Calculated properties

| crystal | space group | case | theory | result | experiment |
|---|---|---|---|---|---|
| Hg₅SSe₄ | R3m, #160 | - | GGA-PBEsol | a-axis lattice constant 4.308 Å; unit cell dimension c 52.81 Å; theoretical density 7.927 g/cm^3; mean nearest-neighbour (NN) spacing 2.626 Å; shortest Se–X distance (X in the first shell) 2.651 Å; longest Se–neighbour distance in the first coordination sphere 2.669 Å | - |
| Li₂NF | P-6m2, #187 | at a pressure of 5 GPa | GGA-PBEsol | a-axis lattice constant 2.951 Å; unit cell dimension c 8.701 Å; theoretical density 2.373 g/cm^3; mean nearest-neighbour (NN) spacing 1.824 Å; shortest F–X distance (X in the first shell) 2.028 Å; longest F–neighbour distance in the first coordination sphere 2.098 Å | - |
| Hf₃TiW₈ | R3m, #160 | -0.8% strain applied along the [0001] axis | GGA-PBE | a-axis lattice constant 5.375 Å; unit cell dimension c 26.07 Å; theoretical density 15.69 g/cm^3; mean nearest-neighbour (NN) spacing 2.816 Å; shortest W–X distance (X in the first shell) 2.658 Å; longest W–neighbour distance in the first coordination sphere 2.691 Å | - |
| GeSi₃O₈ | P3, #143 | - | GGA-PBEsol | a-axis lattice constant 5.067 Å; unit cell dimension c 8.810 Å; theoretical density 2.415 g/cm^3; mean nearest-neighbour (NN) spacing 1.636 Å | - |
| IrPt | C2/m, #12 | at a pressure of 4 GPa | GGA-PBE | a-axis lattice constant 9.123 Å; cell parameter along the b axis 2.770 Å; unit cell dimension c 4.777 Å; theoretical density 21.64 g/cm^3; mean nearest-neighbour (NN) spacing 2.698 Å; shortest Pt–X distance (X in the first shell) 2.717 Å | - |
| ZrTi₂VSi₄ | Pmm2, #25 | at a pressure of 4 GPa | GGA-PBEsol | a-axis lattice constant 3.563 Å; cell parameter along the b axis 7.290 Å; unit cell dimension c 4.484 Å; theoretical density 4.993 g/cm^3; mean nearest-neighbour (NN) spacing 2.540 Å; shortest Zr–X distance (X in the first shell) 2.682 Å | - |
| tetragonal tungsten(VI) oxide | P4/ncc, #130 | biaxially strained by +2.4% in the (001) plane | r2SCAN meta-GGA | a-axis lattice constant 5.346 Å; unit cell dimension c 7.877 Å; theoretical density 6.841 g/cm^3; mean nearest-neighbour (NN) spacing 1.825 Å; shortest W–X distance (X in the first shell) 1.744 Å; longest W–neighbour distance in the first coordination sphere 1.906 Å | unstrained WO3 (P21/c): density 7.16 g/cm³ (specific gravity); unstrained WO3 (P4/ncc): a = 5.288, c = 7.863 Å (diffraction) |
| HfZrTiN₃ | P3m1, #156 | biaxially strained by -1.6% in the (0001) plane | r2SCAN meta-GGA | a-axis lattice constant 3.108 Å; unit cell dimension c 15.57 Å; theoretical density 9.169 g/cm^3; mean nearest-neighbour (NN) spacing 2.197 Å; shortest N–X distance (X in the first shell) 2.137 Å; longest N–neighbour distance in the first coordination sphere 2.296 Å | - |
| CsHClF | Ima2, #46 | - | GGA-PBEsol | a-axis lattice constant 8.328 Å; cell parameter along the b axis 6.894 Å; unit cell dimension c 6.695 Å; theoretical density 3.256 g/cm^3; mean nearest-neighbour (NN) spacing 1.750 Å | - |
| GeWO₅ | I4mm, #107 | at a pressure of 2 GPa | GGA-PBE | a-axis lattice constant 5.092 Å; unit cell dimension c 8.801 Å; theoretical density 4.897 g/cm^3; mean nearest-neighbour (NN) spacing 1.814 Å; shortest O–X distance (X in the first shell) 1.800 Å; longest O–neighbour distance in the first coordination sphere 1.865 Å | - |
| W₈CoNiSi₂ | P422, #89 | - | GGA-PBEsol | a-axis lattice constant 5.906 Å; unit cell dimension c 4.834 Å; theoretical density 16.20 g/cm^3; mean nearest-neighbour (NN) spacing 2.480 Å; shortest Co–X distance (X in the first shell) 2.417 Å; longest Co–neighbour distance in the first coordination sphere 2.511 Å | - |
| MgZn₂O₃ | P-3m1, #164 | biaxially strained by +3% in the (0001) plane | GGA-PBEsol | a-axis lattice constant 3.102 Å; unit cell dimension c 7.188 Å; theoretical density 5.629 g/cm^3; mean nearest-neighbour (NN) spacing 2.148 Å; shortest Zn–X distance (X in the first shell) 2.159 Å; longest Zn–neighbour distance in the first coordination sphere 2.168 Å | - |
| SnSbF | P-6m2, #187 | - | PBE+D3(BJ) | a-axis lattice constant 4.547 Å; unit cell dimension c 3.421 Å; theoretical density 7.034 g/cm^3; mean nearest-neighbour (NN) spacing 2.795 Å; shortest F–X distance (X in the first shell) 2.625 Å; longest F–neighbour distance in the first coordination sphere 2.625 Å | - |
| Na₂SrGeS₄ | I-42m, #121 | -3% strain applied along the [001] axis | r2SCAN meta-GGA | a-axis lattice constant 7.207 Å; unit cell dimension c 7.284 Å; theoretical density 2.936 g/cm^3; mean nearest-neighbour (NN) spacing 2.443 Å; shortest Ge–X distance (X in the first shell) 2.221 Å; longest Ge–neighbour distance in the first coordination sphere 2.221 Å | unstrained Na2SrGeS4 (trigonal, R3c): density 2.998 g/cm³ (calculated from X-ray cell) |
| Ta2NbN3 | P-62m | at 4 GPa | GGA-PBEsol | a-axis lattice constant 5.164 Å; unit cell dimension c 2.883 Å; theoretical density 12.39 g/cm^3; mean nearest-neighbour (NN) spacing 2.074 Å | - |
| wurtzite SiGe | P63mc | +1.2% uniaxial strain along [11-20] | GGA-PBEsol | a-axis lattice constant 3.903 Å; unit cell dimension c 6.434 Å; theoretical density 3.913 g/cm^3; mean nearest-neighbour (NN) spacing 2.394 Å; shortest Si–X distance (X in the first shell) 2.394 Å; longest Si–neighbour distance in the first coordination sphere 2.412 Å | - |
| antifluorite copper(I) telluride | - | at a pressure of 9 GPa | GGA-PBE | a-axis lattice constant 5.973 Å; theoretical density 7.939 g/cm^3; mean nearest-neighbour (NN) spacing 2.586 Å; shortest Cu–X distance (X in the first shell) 2.586 Å; longest Cu–neighbour distance in the first coordination sphere 2.586 Å; volumetric strain -9.476 % | Cu2Te (fcc cubic, Fm-3m) at ambient pressure: a = 6.1 Å; Cu2Te (hexagonal, P6/mmm) at ambient pressure: density 7.41 g/cm³ (calculated density) |
| K₄CdP₂ | R-3m, #166 | +1.6% strain applied along the [11-20] axis | r2SCAN meta-GGA | a-axis lattice constant 5.685 Å; unit cell dimension c 27.04 Å; theoretical density 2.155 g/cm^3; mean nearest-neighbour (NN) spacing 2.908 Å; shortest K–X distance (X in the first shell) 3.229 Å; longest K–neighbour distance in the first coordination sphere 3.992 Å | unstrained K4CdP2 (R-3m): a = 5.681 Å (single crystal, single-crystal X-ray diffraction) |
| Sr₂MnSn₂O₇ | P-42₁m, #113 | - | PBE+U | a-axis lattice constant 8.630 Å; unit cell dimension c 5.701 Å | - |
| PZT 50/50 | P4/mmm, #123 | - | GGA-PBE | a-axis lattice constant 4.100 Å; unit cell dimension c 8.111 Å; theoretical density 7.912 g/cm^3; mean nearest-neighbour (NN) spacing 2.162 Å | - |
| Pd | Fm-3m | - | GGA-PBEsol | a-axis lattice constant 3.873 Å; theoretical density 12.17 g/cm^3; mean nearest-neighbour (NN) spacing 2.738 Å | a = 3.89 Å (fcc, 298 K), density 11.9 g/cm³ (288 to 293 K) |
| SbBN₂ | R3, #146 | - | r²SCAN+D3(BJ) | a-axis lattice constant 4.784 Å; unit cell dimension c 28.34 Å; theoretical density 4.272 g/cm^3; mean nearest-neighbour (NN) spacing 1.602 Å | - |
| nickel gallium sulfide | C2/m, #12 | - | rev-vdW-DF2 | a-axis lattice constant 6.272 Å; cell parameter along the b axis 3.613 Å; unit cell dimension c 12.01 Å; theoretical density 3.982 g/cm^3; mean nearest-neighbour (NN) spacing 2.285 Å; lattice parameter β (conventional cell) 90.22 ° | - |
| Al3InP4 | P-43m | - | GGA-PBEsol | a-axis lattice constant 5.567 Å; theoretical density 3.076 g/cm^3; mean nearest-neighbour (NN) spacing 2.395 Å; shortest Al–X distance (X in the first shell) 2.378 Å; longest Al–neighbour distance in the first coordination sphere 2.378 Å | - |